Computed values

Crystal & Space group & Functional & Volume [Å³ per atom] & experiment \\
\hline
zinc-blende ZnS & F-43m & PBEsol+U & 18.4 & volume 19.84 Å³/atom (diffraction) \\